wurtzite ZnS (space group P63mc) by BLYP => energy of formation -0.88 eV/atom; vs lab value: ZnS (sphalerite, F-43m): formation enthalpy -202.9 kJ/mol (298 K)
L12 ZrRh3 (space group Pm-3m, no. 221) by HSEsol => lattice constant a 3.880 Å; vs lab value: a = 3.927 Å (Cu3Au type)
L21 Pd2HfAl by PET-OMat (a learned potential that was trained on PBE), at its own relaxed structure and not DFT's => volume 16.6 Å³/atom
FeV2O4 (space group Fd-3m, no. 227) by revPBE => volume 10.9 Å³/atom; vs lab value: volume 10.79 Å³/atom (diffraction)
pyrite-type RhSe2 by optB88-vdW => volume 19.0 Å³/atom; vs lab value: volume 17.84 Å³/atom (diffraction)
chalcopyrite ZnSiAs2 by HSE06+D3 => theoretical band gap 1.70 eV; vs lab value: band gap 1.7 eV
Li2In2SiSe6 (space group Cc, no. 9), structure relaxed with r2SCAN+rVV10 by HSE06 => theoretical band gap 2.46 eV; vs lab value: optical gap 2.54 eV (at an unstated temperature)
γ-Ni31Si12 by BLYP => isotropic shear modulus 48.2 GPa, isotropic Young's modulus 131 GPa, isotropic Poisson's ratio 0.365, elastic constant C11 234 GPa, elastic constant C12 138 GPa, elastic constant C13 126 GPa; vs lab value: Ni31Si12 (P321): Young's modulus 177 GPa (average for polycrystalline thin film)
claudetite I (As2O3) by optB86b-vdW => volume 15.6 Å³/atom; vs lab value: volume 16.56 Å³/atom (diffraction)
gray tin (Sn) by RPBE (remark: the same as without the splitting, since it has no polar mode) => highest phonon at Γ with LO-TO splitting 167 cm⁻¹; vs lab value: zone-centre LO phonon 6 THz (α (diamond type))
Heusler LiPd2Ge (space group Fm-3m, no. 225) by PBE0 => Debye temperature 351 K; vs lab value: Debye temperature 244 K (from the heat capacity's T³ term, on a polycrystal)
cubic Sc2O3 (space group Ia-3) by rev-vdW-DF2 => energy of formation -3.76 eV/atom; vs lab value: formation enthalpy -1909.9 kJ/mol (298 K)
hcp Hf by revPBE+D3 => bulk modulus 112 GPa; vs lab value: bulk modulus 108.85 GPa (298 K)
Cs2HgCl4 (space group Pnma) by HSE06+D3 => volume 34.5 Å³/atom; vs lab value: volume 35.38 Å³/atom (diffraction)
CaZn2N2 (space group P-3m1, no. 164) by B3LYP => energy of formation -0.43 eV/atom
paratellurite (TeO2), single point on the r2SCAN geometry by QSGW => theoretical least direct gap 5.63 eV; vs lab value: smallest direct gap 3.79 eV (alpha-TeO2 (paratellurite), powder, diffuse reflectance spectroscopy)
BaLa2In2Se7 (space group Pbam, no. 55) by LDA => energy of formation -1.47 eV/atom
half-Heusler TiCoSn by r2SCAN0 => net moment 0.33 μB/atom; vs lab value: saturation moment per atom 0.119 μB (C1_b half-Heusler)
chalcopyrite ZnSnP2 (space group I-42d) by HSE06+D3 (remark: the highest of several in any direction) => LO phonon at Γ 384 cm⁻¹
Hg3AsS4Br (space group P63mc) by r2SCANh => lattice constant a 7.487 Å, lattice constant c 9.644 Å; vs lab value: a = 7.437, c = 9.347 Å (single crystal, 293 K, single-crystal X-ray diffraction)
m-GaTe by r2SCANh => Debye temperature 151 K; vs lab value: Debye temperature 158 K (monoclinic)
hexagonal perovskite Ba5Nb4O15 by B3LYP (remark: of the electrons alone, at long wavelengths) => refractive index 2.08, birefringence 0.124
Nb2CAs MAX phase (space group P63/mmc) by r2SCANh => bulk modulus 224 GPa; vs lab value: bulk modulus 224 GPa (295 K, synchrotron X-ray diffraction in a diamond anvil cell to 41 GPa)
titanite-type CaSi2O5 (space group C2/c) by B3LYP => theoretical least direct gap 7.37 eV
211 MAX phase Cr2AlC by vdW-DF3-opt2 => isotropic shear modulus 136 GPa, isotropic Young's modulus 327 GPa, isotropic Poisson's ratio 0.202, elastic constant C11 358 GPa, elastic constant C12 72.3 GPa, elastic constant C13 107 GPa; vs lab value: shear modulus 121 GPa (ceramic), Young's modulus 282 GPa (polycrystal, 298 K, dense hot-pressed sample), Poisson's ratio 0.2
beta-Ga2O3 (space group C2/m, no. 12) by r²SCAN => theoretical least direct gap 2.97 eV; vs lab value: smallest direct gap 4.9 eV (β, ARPES)
CsSbSe2 (space group P21/c), on the r2SCAN+rVV10 structure by G0W0@r2SCAN => theoretical band gap 2.37 eV
spinel HgCr2S4, single point on the r2SCAN geometry by G0W0@r2SCAN+U => theoretical band gap 1.31 eV; vs lab value: optical gap 1.4 eV (spinel, 298 K)
O'3-NaNiO2 (space group C2/m, no. 12) by B3LYP => elastic constant C33 212 GPa, elastic constant C44 64.3 GPa, elastic constant C66 92.4 GPa
NaClO3 (space group P213, no. 198) by revPBE+D3 => isotropic shear modulus 14.2 GPa, isotropic Young's modulus 36.2 GPa, isotropic Poisson's ratio 0.275, elastic constant C11 52.4 GPa, elastic constant C12 14.0 GPa, elastic constant C13 14.0 GPa; vs lab value: shear modulus 13.8 GPa (cubic, 298 K, Hill average of single-crystal constants, ultrasonic pulse), Poisson's ratio 0.271 (cubic, 298 K, Hill average of single-crystal constants, ultrasonic pulse), C11 49 GPa (at 298 K, by ultrasonic pulse superposition, on a single crystal), C12 13.9 GPa (single crystal, 299 K)
L12 YPd3 (space group Pm-3m) by r²SCAN => energy of formation -0.88 eV/atom; vs lab value: formation enthalpy -316 kJ/mol (direct synthesis calorimetry)
chalcopyrite CdGeAs2 by HSE06 => energy of formation -0.14 eV/atom; vs lab value: formation enthalpy -64.8 kJ/mol